Computed values

At the r2SCAN meta-GGA level, Co2Ga5Ge in C2/m, No. 12 shows a max. atomic moment of 0.16 μB, a spontaneous magnetization of 0.03 T, a magnitude of the spin polarisation of the Fermi-level density of states of 14 % and a FM stabilisation energy against the most favourable competing order of 0.0 meV per magnetic atom. According to r2SCAN+U, MnO in P321, No. 150 has a max. atomic moment of 4.25 μB, a spontaneous magnetization of 0.00 T and a FM stabilisation energy against the most favourable competing order of -214 meV per magnetic atom. As measured, MnO (Fm-3m) has an ordered moment of 5 μB (for Mn, neutron diffraction). At the r2SCAN meta-GGA level, MnFeRh2Te2 in P-4m2, No. 115 shows a max. atomic moment of 4.21 μB, a spontaneous magnetization of 0.91 T, a magnitude of the spin polarisation of the Fermi-level density of states of 100 % and a FM stabilisation energy against the most favourable competing order of 28.1 meV per magnetic atom. According to r2SCAN+U, K3MoF6 in Fm-3m, No. 225 (remark: the magnetic order is undecided) has a max. atomic moment of 1.73 μB, a spontaneous magnetization of 0.19 T and a FM stabilisation energy against the most favourable competing order of 0.0 meV per magnetic atom. At the r2SCAN+U level, MnInO3 in R3, No. 146 shows a max. atomic moment of 4.16 μB, a spontaneous magnetization of 0.81 T and a FM stabilisation energy against the most favourable competing order of 4 meV per magnetic atom. As measured, MnInO3 (P63cm) has an ordered moment of 3.25 μB (for Mn, at 1.5 K, by neutron diffraction, on a powder). According to DFT (PBE), CaTiH3 in Pm-3m, No. 221 has a max. atomic moment of 1.00 μB, a spontaneous magnetization of 0.00 T and a FM stabilisation energy against the most favourable competing order of -295 meV per magnetic atom. At the r2SCAN meta-GGA level, MgFe2As in Cmcm, No. 63 (remark: the magnetic order is undecided) shows a max. atomic moment of 2.75 μB, a spontaneous magnetization of 0.97 T, a magnitude of the spin polarisation of the Fermi-level density of states of 9 % and a FM stabilisation energy against the most favourable competing order of 0.7 meV per magnetic atom. According to r2SCAN meta-GGA, hollandite-type KRu4O8 has a max. atomic moment of 0.81 μB, a spontaneous magnetization of 0.00 T, a magnitude of the spin polarisation of the Fermi-level density of states of 0.0 % and a FM stabilisation energy against the most favourable competing order of -67 meV per magnetic atom. At the DFT (PBE) level, I in Im-3m, No. 229 shows a max. atomic moment of 0.08 μB, a spontaneous magnetization of 0.03 T and a magnitude of the spin polarisation of the Fermi-level density of states of 2 %. According to r2SCAN meta-GGA, BaMn2O3 in Immm has a max. atomic moment of 3.91 μB, a spontaneous magnetization of 0.00 T and a FM stabilisation energy against the most favourable competing order of -129.9 meV per magnetic atom. Measurements on it find an ordered moment of 4.7 μB (for Mn, roughly, at 3 K, by neutron diffraction, on a powder). At the r2SCAN meta-GGA level, Fe3Co4Al in Im-3m, No. 229 shows a max. atomic moment of 3.05 μB, a spontaneous magnetization of 1.90 T, a magnitude of the spin polarisation of the Fermi-level density of states of 62 % and a FM stabilisation energy against the most favourable competing order of 205 meV per magnetic atom. According to r2SCAN meta-GGA, Li2CaC in P6/mmm has a max. atomic moment of 0.46 μB, a spontaneous magnetization of 0.00 T, a magnitude of the spin polarisation of the Fermi-level density of states of 0.0 % and a FM stabilisation energy against the most favourable competing order of -19.6 meV per magnetic atom. According to r2SCAN+rVV10, CsMn2Cl6 in P21/m, No. 11 has a max. atomic moment of 4.23 μB and a magnitude of the spin polarisation of the Fermi-level density of states of 100 %. According to r2SCAN meta-GGA, Al2Cr2S5 in P-3m1, No. 164 has a max. atomic moment of 3.41 μB, a spontaneous magnetization of 0.00 T and a magnitude of the spin polarisation of the Fermi-level density of states of 0.0 %. At the r2SCAN meta-GGA level, ScWF6 in P4/m, No. 83 shows a max. atomic moment of 1.40 μB, a spontaneous magnetization of 0.00 T and a FM stabilisation energy against the most favourable competing order of -95 meV per magnetic atom. At the DFT (PBE) level, Mn3RhB in P4mm, No. 99 shows a max. atomic moment of 2.35 μB, a spontaneous magnetization of 0.00 T and a magnitude of the spin polarisation of the Fermi-level density of states of 0.0 %. According to r2SCAN+U, CrO in C2, No. 5 has a max. atomic moment of 3.02 μB, a spontaneous magnetization of 0.00 T and a FM stabilisation energy against the most favourable competing order of -162 meV per magnetic atom. According to r2SCAN+U, Co4Fe5Ge3O16 in Pm, No. 6 has a max. atomic moment of 3.91 μB, a spontaneous magnetization of 0.00 T and a FM stabilisation energy against the most favourable competing order of -69 meV per magnetic atom. According to DFT (PBEsol), K2Mn3S4 in C222, No. 21 has a max. atomic moment of 3.45 μB and a spontaneous magnetization of 0.31 T. At the DFT (PBE) level, Cs3MoF6 in P-31m, No. 162 shows a max. atomic moment of 1.71 μB, a spontaneous magnetization of 0.11 T and a FM stabilisation energy against the most favourable competing order of 0.0 meV per magnetic atom. At the r2SCAN+U level, NiMnTeO6 in P42nm shows a max. atomic moment of 2.75 μB, a spontaneous magnetization of 0.63 T and a FM stabilisation energy against the most favourable competing order of 12 meV per magnetic atom. According to r2SCAN+U, Zn2FeO3 in I-4m2, No. 119 has a max. atomic moment of 3.30 μB, a spontaneous magnetization of 0.00 T and a FM stabilisation energy against the most favourable competing order of -92 meV per magnetic atom. At the r2SCAN meta-GGA level, SrLaRu2O6 in I4/mmm, No. 139 shows a max. atomic moment of 0.88 μB, a spontaneous magnetization of 0.28 T, a magnitude of the spin polarisation of the Fermi-level density of states of 100 % and a FM stabilisation energy against the most favourable competing order of 15 meV per magnetic atom. At the r2SCAN+U level, Li2MoO3 in C2/m, No. 12 shows a max. atomic moment of 1.01 μB, a spontaneous magnetization of 0.00 T and a FM stabilisation energy against the most favourable competing order of -100 meV per magnetic atom. At the r2SCAN meta-GGA level, AgF2 in Cmce shows a max. atomic moment of 0.48 μB, a spontaneous magnetization of 0.00 T and a FM stabilisation energy against the most favourable competing order of -67 meV per magnetic atom. Experiment gives AgF2 (Pbca) an ordered moment of 0.7 μB (powder, for Ag, neutron diffraction). According to r2SCAN meta-GGA, NbMnB4 in Pbam (remark: the magnetic order is undecided) has a max. atomic moment of 1.84 μB, a spontaneous magnetization of 0.00 T, a magnitude of the spin polarisation of the Fermi-level density of states of 0.0 % and a FM stabilisation energy against the most favourable competing order of -6 meV per magnetic atom. At the r2SCAN meta-GGA level, K3CrSe4 in Fmm2, No. 42 shows a max. atomic moment of 1.43 μB, a spontaneous magnetization of 0.05 T, a magnitude of the spin polarisation of the Fermi-level density of states of 100 % and a FM stabilisation energy against the most favourable competing order of 8 meV per magnetic atom. At the r2SCAN+U level, FeMoO4 in P-1 shows a max. atomic moment of 3.98 μB, a spontaneous magnetization of 0.00 T and a FM stabilisation energy against the most favourable competing order of -61 meV per magnetic atom. At the r2SCAN meta-GGA level, CoTiVS4 in Cm, No. 8 shows a max. atomic moment of 2.05 μB, a spontaneous magnetization of 0.00 T and a FM stabilisation energy against the most favourable competing order of -82 meV per magnetic atom. At the r2SCAN meta-GGA level, Li2MnS2 in I212121, No. 24 shows a max. atomic moment of 4.13 μB, a spontaneous magnetization of 0.00 T and a FM stabilisation energy against the most favourable competing order of -122.9 meV per magnetic atom. At the r2SCAN+U level, Rb2CoF4 in I4/mmm, No. 139 shows a max. atomic moment of 2.63 μB, a spontaneous magnetization of 0.00 T and a FM stabilisation energy against the most favourable competing order of -31 meV per magnetic atom. According to r2SCAN meta-GGA, Sc6NiSi3 in P63/m, No. 176 has a max. atomic moment of 0.37 μB, a spontaneous magnetization of 0.00 T, a magnitude of the spin polarisation of the Fermi-level density of states of 0.0 % and a FM stabilisation energy against the most favourable competing order of -8 meV per magnetic atom.